Computed values

TiMo2S6 [Cm, #8], +2% biaxial strain in the (100) plane
functional: rev-vdW-DF2
V/N: 18.2 Å^3/atom

Fe3Al4 [I4/mmm, #139]
functional: DFT-LDA
magnetic moment per atom: 0.48 μB/atom

RhNi [I41/amd]
functional: optPBE-vdW
ΔEf: 0.01 eV/atom

MnGeO2 [Cmc21, #36], +2% biaxial strain in the (010) plane
functional: SCAN+rVV10
largest local spin magnetic moment μ_spin: 4.393 μB

C4H5BrN2O [P-1, #2], at 2 GPa
functional: HSE06+D3(BJ)
computed lowest direct bandgap: 4.871 eV
reciprocal of the direction-averaged inverse hole effective mass: 2.263 m₀

MnNiSi [P63/mmc], at 6 GPa
functional: HISS
remark: doubtful
V/N: 12.0 Å^3/atom

HfNb2Si2C5 [R3m, #160], -1.5% biaxial strain in the (0001) plane
functional: DFT (r2SCAN)
DOS near EF (about ±0.2 eV): 0.358 states/eV per atom
strain energy per atom: 7.197 meV/atom
average of the two in-plane principal stresses (tension taken as positive): -5.929 GPa

PdAgSn6 [R-3]
functional: hybrid DFT (HSE06)
computed electronic band gap: 0.00 eV

Ti6CoNi [P-6m2, #187]
functional: MACE-MPA-0 (machine-learned potential)
minimum optical phonon frequency ω_min at the Γ point (imaginary modes negative): 24.48 cm-1

SeO2 [P42/mbc]
functional: PBEsol+D3(BJ)
V/N: 13.9 Å^3/atom
lab value: volume 14.75 Å³/atom (286 K, diffraction)

InGa3Al4N8 [R3m, #160]
functional: hybrid DFT (HSE06)
computed lowest direct bandgap: 2.425 eV

TlLi2BiCl6 [R-3, #148], at 2 GPa
functional: DFT (PBEsol)
reciprocal of the direction-averaged inverse hole effective mass: 0.616 m₀